[SevenNet-0 (machine-learned potential)] GaAl3As2Sb2 (P3m1) (remark: without LO-TO splitting): highest phonon wavenumber at q = 0 (without LO–TO splitting) = 316 1/cm
[PET-OMat-S (machine-learned potential)] tetragonal Ni₇FePt₆ (P4/mmm, No. 123) (remark: without LO-TO splitting): highest phonon wavenumber at q = 0 (without LO–TO splitting) = 243 1/cm
[PBE+U] GeZrO4 (Cmmm) (remark: without LO-TO splitting): highest phonon wavenumber at q = 0 (without LO–TO splitting) = 752 1/cm; vs observed: GeZrO4 (I41/a): highest zone-centre phonon = 802 cm⁻¹ (powder, Raman spectroscopy)
[LDA] CdI2-type NiO₂, +1.5% biaxial strain in the (0001) plane (remark: without LO-TO splitting): highest phonon wavenumber at q = 0 (without LO–TO splitting) = 646 1/cm
[PET-OMAD-S (machine-learned potential)] orthorhombic Zn₅Pt₅Sr₂ (Amm2, No. 38) (remark: without LO-TO splitting): highest phonon wavenumber at q = 0 (without LO–TO splitting) = 248 1/cm
[SevenNet-0 (machine-learned potential)] orthorhombic NiSi (Pmmn, No. 59), +1.2% biaxial strain in the (010) plane (remark: doubtful: it relaxed to a cell whose proportions differ from the given one's by over 8%; without LO-TO splitting): highest phonon wavenumber at q = 0 (without LO–TO splitting) = 408 1/cm; vs observed: NiSi (Pnma): highest zone-centre phonon = 398 cm⁻¹ (film, Raman scattering at room temperature)
[EAM (force field)] orthorhombic NiCo₅Fe₆ (Cmmm, No. 65) (remark: without LO-TO splitting): highest phonon wavenumber at q = 0 (without LO–TO splitting) = 319 1/cm
[MACE-MPA-0 (machine-learned potential)] trigonal ScInCu₂O₄ (P3̄m1, No. 164), on the lattice of Cu2InAlO4 (remark: without LO-TO splitting): highest phonon wavenumber at q = 0 (without LO–TO splitting) = 763 1/cm
[r²SCAN] GeSnS₂Se₂, freestanding sheet, +2.4% biaxial strain in its plane (remark: without LO-TO splitting): highest phonon wavenumber at q = 0 (without LO–TO splitting) = 334 1/cm
[PBE] tetragonal Zn₂AgCo (P4/mmm, No. 123), +1% biaxial strain in the (001) plane, other dimensions held (remark: without LO-TO splitting): highest phonon wavenumber at q = 0 (without LO–TO splitting) = 217 1/cm
[PBE] monoclinic GaIn₂P₃ (Cc, No. 9) (remark: without LO-TO splitting): highest phonon wavenumber at q = 0 (without LO–TO splitting) = 343 1/cm
[PBE] Al2Co (I4/mmm) (remark: without LO-TO splitting): highest phonon wavenumber at q = 0 (without LO–TO splitting) = 452 1/cm
[PBEsol] trigonal GaIn₂As₃ (P3m1, No. 156) (remark: without LO-TO splitting): highest phonon wavenumber at q = 0 (without LO–TO splitting) = 247 1/cm
[PET-OMat-S (machine-learned potential)] rhombohedral Al₂PAs (R3m, No. 160) (remark: without LO-TO splitting): highest phonon wavenumber at q = 0 (without LO–TO splitting) = 408 1/cm
[PBEsol] GeTe, freestanding sheet (remark: without LO-TO splitting): highest phonon wavenumber at q = 0 (without LO–TO splitting) = 194 1/cm
[MACE-MPA-0 (machine-learned potential)] cubic PtK₂Br₆ (Fm3̄m, No. 225), at 2 GPa (remark: without LO-TO splitting): highest phonon wavenumber at q = 0 (without LO–TO splitting) = 228 1/cm; vs observed: PtK2Br6 (cubic, Fm-3m) at ambient pressure: highest zone-centre phonon = 251 cm⁻¹ (powder, infrared and INS)
[PBE] rock salt BaS, -1% uniaxial strain along [001] (remark: without LO-TO splitting): highest phonon wavenumber at q = 0 (without LO–TO splitting) = 151 1/cm; vs observed: unstrained BaS (Fm-3m): highest zone-centre phonon = 150 cm⁻¹ (infrared reflection TO mode)
[SevenNet-0 (machine-learned potential)] orthorhombic NiHfGe₂Si₂ (F222, No. 22) (remark: without LO-TO splitting): highest phonon wavenumber at q = 0 (without LO–TO splitting) = 236 1/cm
[PBE+D2] cubic Si₅Ge₃ (P4̄3m, No. 215), at 1.5 GPa (remark: without LO-TO splitting): highest phonon wavenumber at q = 0 (without LO–TO splitting) = 489 1/cm
[rev-vdW-DF2] 3R-MoTe2 (R3m) (remark: without LO-TO splitting): highest phonon wavenumber at q = 0 (without LO–TO splitting) = 280 1/cm; vs observed: MoTe2 (P63/mmc): highest zone-centre phonon = 290 cm⁻¹ (micro-Raman)
[Stillinger-Weber (force field)] MoWS₂Se₂, freestanding sheet, +0.75% biaxial strain in its plane (remark: without LO-TO splitting): highest phonon wavenumber at q = 0 (without LO–TO splitting) = 466 1/cm
[PBEsol] GeSi3O8 (Cmmm), +1% biaxial strain in the (001) plane (remark: without LO-TO splitting): highest phonon wavenumber at q = 0 (without LO–TO splitting) = 880 1/cm
[MACE-MPA-0 (machine-learned potential)] AlHf₃C₂ MAX phase (P6₃/mmc, No. 194) (remark: without LO-TO splitting): highest phonon wavenumber at q = 0 (without LO–TO splitting) = 576 1/cm
[PBE] TaTe4 (P4/mcc) (remark: without LO-TO splitting): highest phonon wavenumber at q = 0 (without LO–TO splitting) = 174 1/cm